DFT results

With WC, we obtain for Ti2InC MAX phase a volume per atom of 15 Å³/atom.

Calculations on D03 Ni3Sn with GGA-PBE yield a volume per atom of 13 Å³/atom. In experiments on it, the volume is 13.37 Å³/atom (diffraction).

With GGA-PBE, we obtain for TiZrN2 [P-6m2] (+2% biaxial strain in the (10-10) plane) a volume per atom of 11 Å³/atom.

With r2SCAN+D3(BJ), we obtain for CdSn2CuO4 [Pmm2, No. 25] (at 6 GPa) a volume per atom of 14 Å³/atom.

With GGA-PBEsol, we obtain for Hf3Zr2N5 [Immm, No. 71] (-4.5% uniaxial strain along [010]) a volume per atom of 11 Å³/atom.

Calculations on Ta2NbSi6 [C222] with SevenNet-l3i5 (machine-learned potential) yield a volume per atom of 15 Å³/atom.

Calculations on Sn3Si3C4Ge2 [P3m1, No. 156] (-4.5% uniaxial strain along [1-100]) with rev-vdW-DF2 yield a volume per atom of 16 Å³/atom.

With GGA-PBEsol, we obtain for Ag4FCl3 [P4/mmm, No. 123] (+1% biaxial strain in the (110) plane) a volume per atom of 19 Å³/atom.

Calculations on Rb2K4Mn2O5 [P42/mnm] with PBE+U yield a volume per atom of 23 Å³/atom.

With GGA-PBE, we obtain for Sn5Si7 [P3m1, No. 156] (-1.6% biaxial strain in the (10-10) plane) a volume per atom of 26 Å³/atom.

With PBE+D3(BJ), we obtain for InB7N8 [Cm, No. 8] a volume per atom of 11 Å³/atom.

With GGA-PBE, we obtain for PtCu4Al2 [R3m, No. 160] (+1.6% uniaxial strain along [0001]) a volume per atom of 14 Å³/atom.

Calculations on Sn (elemental tin) [Cmcm, No. 63] with GGA-PBEsol yield a volume per atom of 38 Å³/atom. As measured, Sn (I41/amd) has a volume of 27.05 Å³/atom (diffraction).

With Stillinger-Weber (force field), we obtain for CdHg2S3 [P3m1, No. 156] a volume per atom of 25 Å³/atom.

With PET-OMat-S (machine-learned potential), we obtain for Ni4ZnO5 [Immm, No. 71] a volume per atom of 10 Å³/atom.

Calculations on NbN (niobium(III) nitride) [I4_1md, No. 109] (-2.25% biaxial strain in the (001) plane) with GGA-PBE yield a volume per atom of 11 Å³/atom. As measured, unstrained NbN (Fm-3m) has a volume of 10.52 Å³/atom (diffraction).

With MS2, we obtain for TiAg [Pm-3m, No. 221] a volume per atom of 17 Å³/atom. In experiments on TiAg (P4/mmm), the volume is 17.17 Å³/atom (diffraction).

Calculations on Mg2SSe [P-4m2, No. 115] (+1% biaxial strain in the (001) plane) with MACE-MPA-0+D3(BJ) (machine-learned potential) yield a volume per atom of 24 Å³/atom.

Calculations on ScPb2PS6 [Fm-3m, No. 225] (at 2 GPa) with MACE-MPA-0 (machine-learned potential) yield a volume per atom of 21 Å³/atom.

With SevenNet-l3i5 (machine-learned potential), we obtain for Heusler AuAgZn2 (+1.6% biaxial strain in the (001) plane) a volume per atom of 16 Å³/atom. As measured, unstrained AuAgZn2 (Fm-3m) has a volume of 15.60 Å³/atom (diffraction).

Calculations on c-sodium tetrathioantimonate with GGA-PBEsol yield a volume per atom of 22 Å³/atom. In the lab, Na3SbS4 (P-421c) shows a volume of 23.39 Å³/atom (diffraction).

Calculations on TaMo2C3 [P-6m2] with GGA-PBE yield a volume per atom of 11 Å³/atom.

With GGA-PBE, we obtain for hexagonal close-packed columbium a volume per atom of 19 Å³/atom. In experiments on Nb (Im-3m), the volume is 17.98 Å³/atom (diffraction).

Calculations on WMoS2Se2 [Pm, No. 6] with PET-OMAD-S+D3(BJ) (machine-learned potential) yield a volume per atom of 18 Å³/atom.